First-principles data

[DFT-r2SCAN] ordered Cd₀.₆Zn₀.₄Se₀.₈Te₀.₂ (space group Cm, monoclinic) (remark: without LO-TO splitting): highest Γ-point phonon frequency = 211 1/cm
[MACE-MPA-0 (machine-learned potential)] Au6InSn (space group P-6m2) (remark: without LO-TO splitting): highest Γ-point phonon frequency = 132 1/cm
[PET-MAD-S 1.6 (machine-learned potential)] cubic BaMoO₃, under biaxial strain of +3.6% in the (001) plane, other dimensions fixed (remark: without LO-TO splitting): highest Γ-point phonon frequency = 473 1/cm
[DFT-PBEsol] K2Na2SnO4 (space group C2/m) (remark: without LO-TO splitting): highest Γ-point phonon frequency = 502 1/cm
[rVV10] Pt₂Se₃Te₃Zr (space group P3m1, trigonal) (remark: without LO-TO splitting): highest Γ-point phonon frequency = 219 1/cm
[DFT-r2SCAN] Fr2NaAlF6 (space group Fm-3m) (remark: without LO-TO splitting): highest Γ-point phonon frequency = 523 1/cm
[DFT-PBEsol] Ge₂W (space group I4/mmm, tetragonal), under biaxial strain of +2% in the (001) plane, other dimensions fixed (remark: without LO-TO splitting): highest Γ-point phonon frequency = 262 1/cm
[SevenNet-0 (machine-learned potential)] CoFeGaTi (space group F4̄3m, cubic) (remark: without LO-TO splitting): highest Γ-point phonon frequency = 185 1/cm
[MACE-MPA-0 (machine-learned potential)] AgCd₂Fe (space group P4/mmm, tetragonal), under biaxial strain of +3% in the (001) plane, other dimensions fixed (remark: without LO-TO splitting): highest Γ-point phonon frequency = 162 1/cm
[DFT-PBEsol] BiGa₂Sb (space group P4̄m2, tetragonal) (remark: without LO-TO splitting): highest Γ-point phonon frequency = 205 1/cm
[SevenNet-0 (machine-learned potential)] AuCa₂ (space group I4/mmm, tetragonal) (remark: without LO-TO splitting): highest Γ-point phonon frequency = 170 1/cm
[HISS] MgO₃V (space group Cmcm, orthorhombic) (remark: without LO-TO splitting): highest Γ-point phonon frequency = 1047 1/cm
[DFT-PBEsol] Al₂AsBi₃Ga₂ (space group P3m1, trigonal) (remark: without LO-TO splitting): highest Γ-point phonon frequency = 293 1/cm
[DFT-r2SCAN] MoNb₂O₈ (space group P1, triclinic) (remark: without LO-TO splitting): highest Γ-point phonon frequency = 958 1/cm
[PET-MAD-S 1.6 (machine-learned potential)] ordered TaAl₁.₅In₀.₅ (space group Fmmm, orthorhombic) (remark: without LO-TO splitting): highest Γ-point phonon frequency = 334 1/cm
[PET-OMAD-S (machine-learned potential)] SrCa2Ga4 (space group Immm), +2.4% biaxial strain in the (001) plane (remark: without LO-TO splitting): highest Γ-point phonon frequency = 197 1/cm
[HISS] BiO₅V (space group C2/c, monoclinic), constrained to the VSbO₅ lattice (remark: without LO-TO splitting): highest Γ-point phonon frequency = 1012 1/cm
[DFT-PBEsol] Al₂HfSi (space group I4/mmm, tetragonal) (remark: without LO-TO splitting): highest Γ-point phonon frequency = 346 1/cm
[DFT (LDA)] wolframite-type GaNbO₄ (remark: without LO-TO splitting): highest Γ-point phonon frequency = 831 1/cm
[DFT-PBEsol] Al₅Ga₂P₄Sb₃ (space group R3m, rhombohedral), +1.5% isotropic strain within the (112̄0) plane (remark: without LO-TO splitting): highest Γ-point phonon frequency = 427 1/cm
[PET-OMat-S (machine-learned potential)] Al₃Sc₂Zn (space group R3̄m, rhombohedral), -0.75% isotropic strain within the (0001) plane (remark: without LO-TO splitting): highest Γ-point phonon frequency = 449 1/cm
[DFT-PBEsol] N₅Nb₄ (space group I4/m, tetragonal), -1.6% isotropic strain within the (001) plane (remark: without LO-TO splitting): highest Γ-point phonon frequency = 707 1/cm
[PET-OMat-S (machine-learned potential)] Ag₂Cu₂Zn (space group I4/mmm, tetragonal) (remark: without LO-TO splitting): highest Γ-point phonon frequency = 198 1/cm
[DFT-r2SCAN] AsLaNi (space group I4₁md, tetragonal) (remark: without LO-TO splitting): highest Γ-point phonon frequency = 240 1/cm
[SevenNet-l3i5 (machine-learned potential)] CaAu (space group Cmcm) (remark: without LO-TO splitting): highest Γ-point phonon frequency = 174 1/cm
[DFT-PBEsol] AuBa₂CuO₄ (space group P4/mmm, tetragonal) (remark: without LO-TO splitting): highest Γ-point phonon frequency = 589 1/cm
[DFT-r2SCAN] C₃Ge₂Si (space group P3m1, trigonal) (remark: without LO-TO splitting): highest Γ-point phonon frequency = 848 1/cm
[rVV10] HfSeTe (space group P3m1), +2.4% uniaxial strain along [11-20] (remark: without LO-TO splitting): highest Γ-point phonon frequency = 196 1/cm
[DFT-PBEsol] AgAsCl₆Cs (space group C2, monoclinic), +0.5% axial strain in the [001] direction (remark: without LO-TO splitting): highest Γ-point phonon frequency = 286 1/cm
[PET-OMat-S (machine-learned potential)] C₂Ti₂W (space group R3m, rhombohedral) (remark: without LO-TO splitting): highest Γ-point phonon frequency = 668 1/cm
[PET-OMAD-S (machine-learned potential)] alpha-AgGaO2 (space group R-3m), -1% uniaxial strain along [11-20] (remark: without LO-TO splitting): highest Γ-point phonon frequency = 642 1/cm [lab value: unstrained AgGaO2 (3-layer polytype, R-3m): highest zone-centre phonon = 674 cm⁻¹ (powder, Raman)]
[DFT (LDA)] CuC2N3 (space group Cmcm), +2% biaxial strain in the (010) plane, other dimensions held (remark: doubtful: it relaxed to a cell whose proportions differ from the given one's by over 8%; without LO-TO splitting): highest Γ-point phonon frequency = 2404 1/cm [lab value: unstrained CuC2N3 (Cmcm): highest zone-centre phonon = 2294 cm⁻¹ (powder, Raman and infrared spectroscopy)]